Calculated properties

We ran DFT (r2SCAN) on YbNiBC in P4/nmm and found that its formation energy from the elements is -0.5 eV per atom. We ran DFT (r2SCAN) on AgSbSe2 (silver antimony selenide) in Fd-3m, #227 and found that its formation energy from the elements is -0.2 eV per atom. Experiment gives AgSbSe2 (Fm-3m) a formation enthalpy of -91 kJ/mol (298 K, EMF). We ran r2SCAN+rVV10 on Cu3Na2CsAs2 in R-3m, #166 and found that its formation energy from the elements is -0.4 eV per atom. We ran DFT (r2SCAN) on KP2N3F2 in P31m, #157 and found that its formation energy from the elements is -1.5 eV per atom. We ran DFT (r2SCAN) on TiZr5 in P-62m, #189 and found that its formation energy from the elements is 0.0 eV per atom. When Bi2InNa in P4/mmm, #123 is calculated with r2SCAN+rVV10, the formation energy from the elements is -0.2 eV per atom. When TaO2F (tantalum dioxyfluoride) in P4/mmm, #123 is calculated with r2SCAN+rVV10, the formation energy from the elements is -3.1 eV per atom. When ordered GaI0.5Br0.5 in P-1, #2 is calculated with r2SCAN+D4, the formation energy from the elements is -0.5 eV per atom. We ran r2SCAN+rVV10 on CdBaTe2 in P21/c, #14 and found that its formation energy from the elements is -1.3 eV per atom. We ran DFT (r2SCAN) on In2SrP2 in P63/mmc, #194 and found that its formation energy from the elements is -0.8 eV per atom. We ran r2SCAN+rVV10 on RbTl2In2Br5 in P2 and found that its formation energy from the elements is -1.1 eV per atom. When AcHO in Pnma, #62 is calculated with DFT (r2SCAN), the formation energy from the elements is -2.4 eV per atom. When Pt3TiSc2 in Immm, #71 is calculated with DFT (r2SCAN), the formation energy from the elements is -1.2 eV per atom. We ran HSE06+D3 on SbTeI (antimony telluroiodide) in Pnma, #62 and found that its formation energy from the elements is -0.2 eV per atom. Experimentally, SbTeI (C2/m) has a formation enthalpy of -55.9 kJ/mol, or -0.193 eV per atom (at 298 K, by electromotive force measurements). We ran DFT (r2SCAN) on SnTl2F6 in Fm-3m, #225 and found that its formation energy from the elements is -2.4 eV per atom. We ran r2SCAN+D4 on BiBrCl2 in Immm, #71 and found that its formation energy from the elements is -1.0 eV per atom.